Simulation summary

| crystal | symmetry | system | functional | remark | result | experiment |
|---|---|---|---|---|---|---|
| CdFe2O4 | Imma | - | DFT-r2SCAN | - | shear modulus (VRH average) 61.43 GPa; Hill-averaged Young's modulus 164.9 GPa; largest atomic spin magnetic moment 3.934 μB; isotropic Poisson ratio (VRH) 0.342; longitudinal sound speed in the polycrystalline material 6.594 km/s | - |
| Ba$_{4}$AsO$_{6}$ | R$\bar{3}$c | - | DFT-PBEsol | - | elastic stiffness coefficient c$_{44}$ 30.11 GPa; isotropic Poisson ratio (VRH) 0.295; longitudinal sound speed in the polycrystalline material 4.497 km/s; transverse wave speed c$_{T}$ in a polycrystalline solid 2.423 km/s; θ$_{D}$ from elastic constants 311.6 K | - |
| Ga$_{5}$Al$_{3}$As$_{8}$ | R3m | -0.5% strain applied along the [11$\bar{2}$0] axis | DFT-r2SCAN | - | hole conductivity effective mass (directional harmonic mean) 0.199 m_0; strain-induced change in total energy 0.239 meV atom⁻¹; uniaxial stress (+ tensile, − compressive) -0.617 GPa | - |
| C17H10N5O8Te4 | P-1 | - | r2SCAN+D3(BJ) | doubtful: the cell isn't fully relaxed | enthalpy of formation -0.06 eV per atom | - |
| Mn$_{2}$FeCo$_{4}$Ni$_{5}$ | Pmm2 | - | DFT-r2SCAN | - | DOS near E$_{F}$ (about ±0.4 eV) 0.763 states/eV per atom; degree of spin polarisation around E$_{F}$ -46.69 %; largest atomic spin magnetic moment 3.455 μB | - |
| Pd$_{5}$Ni$_{4}$ | I4/mmm | - | DFT-PBEsol | - | DOS near E$_{F}$ (about ±0.2 eV) 1.612 states/eV per atom; degree of spin polarisation around E$_{F}$ -75.29 %; largest atomic spin magnetic moment 0.797 μB | - |
| YInOS2 | P4/nmm | - | DFT-PBEsol | - | volume 18.8 Å³/atom | - |
| Ta2Ir | I4/mmm | +1% uniaxial strain along [001] | DFT-r2SCAN | - | DOS near E$_{F}$ (about ±0.2 eV) 0.914 states/eV per atom; mean Fermi velocity ⟨v$_{F}$⟩ 3.889 10⁵ m/s; strain-induced change in total energy 1.052 meV atom⁻¹; uniaxial stress (+ tensile, − compressive) 2.342 GPa | - |
| PtCu2Al3 | P-3m1 | - | DFT-HSE06 | doubtful: it includes the strain energy of another functional's geometry | enthalpy of formation -0.58 eV per atom | - |
| Ti$_{8}$C$_{2}$N$_{3}$ | C2/m | (001) biaxial strain, ε = -0.75% | DFT-r2SCAN | - | calculated E$_{g}$ 0.00 eV | - |
| V3Ti2Se7Te3 | P3m1 | - | r2SCAN+rVV10 | - | DOS near E$_{F}$ (about ±0.4 eV) 0.543 states/eV per atom; degree of spin polarisation around E$_{F}$ 57.36 %; largest atomic spin magnetic moment 1.472 μB | - |
| C$_{14}$H$_{8}$Se$_{2}$ | Pbca | - | r2SCAN+D3(BJ) | - | electron band mass 2.53 m_0 | - |
| CaGa$_{2}$ | P6/mmm | - | GW (G0W0@PBEsol) | - | DOS near E$_{F}$ (about ±0.2 eV) 0.382 states/eV per atom; mean Fermi velocity ⟨v$_{F}$⟩ 7.577 10⁵ m/s | - |
| Pb$_{2}$TiSnO$_{6}$ | P4/mmm | - | TASK | - | calculated E$_{g}$ 2.62 eV | - |
| Co$_{6}$BSn$_{2}$ | P$\bar{6}$2m | - | MVS | - | DOS near E$_{F}$ (about ±0.2 eV) 1.157 states/eV per atom; degree of spin polarisation around E$_{F}$ -82.24 %; largest atomic spin magnetic moment 1.475 μB | - |
| RuCo2NiRhAl5 | Amm2 | - | SOGGA | - | DOS near E$_{F}$ (about ±0.2 eV) 0.368 states/eV per atom; degree of spin polarisation around E$_{F}$ 6.90 %; largest atomic spin magnetic moment 0.169 μB | - |
| Fe$_{8}$Rh$_{3}$Pt$_{2}$Ni$_{3}$ | Amm2 | - | DFT-PBEsol | - | DOS near E$_{F}$ (about ±0.4 eV) 1.075 states/eV per atom; degree of spin polarisation around E$_{F}$ -9.53 %; largest atomic spin magnetic moment 2.722 μB | - |
| Li$_{2}$AgAsSeS$_{3}$ | Cm | - | DFT-r2SCAN | - | enthalpy of formation -0.67 eV per atom | - |
| TiCo6Ge6 | P6/mmm | - | DFT-PBEsol | - | volume 12.5 Å³/atom | - |
| AuPt5 | C2/m | at 16 GPa | DFT (LDA) | - | calculated E$_{g}$ 0.00 eV | - |
| Ti$_{3}$SnO$_{8}$ | P2 | -0.75% strain applied along the [100] axis | DFT-PBEsol | - | volume 10.6 Å³/atom | - |
| Ag$_{2}$B$_{2}$S$_{3}$Se | C2 | C2-type order, 54% pairs of dissimilar atoms | DFT-r2SCAN | doubtful: a label or description may not fit the structure that was computed | energy measured from that of the C2 ordering with an unlike-pair fraction of 46% 0.007 meV atom⁻¹ | - |
| Sb4Te3 | R-3m | -0.75% biaxial strain in the (0001) plane | optPBE-vdW | - | volume 33.7 Å³/atom | unstrained Sb4Te3 (R-3m): volume 31.50 Å³/atom (293 K, diffraction) |
| Lu$_{3}$ZnN | P4/mmm | - | DFT-PBEsol | - | DOS near E$_{F}$ (about ±0.2 eV) 0.929 states/eV per atom; shear modulus (VRH average) 54.07 GPa; Hill-averaged Young's modulus 136.1 GPa; elastic stiffness coefficient c$_{11}$ 161.5 GPa; elastic stiffness coefficient c$_{12}$ 62.91 GPa; elastic stiffness coefficient c$_{13}$ 63.13 GPa | - |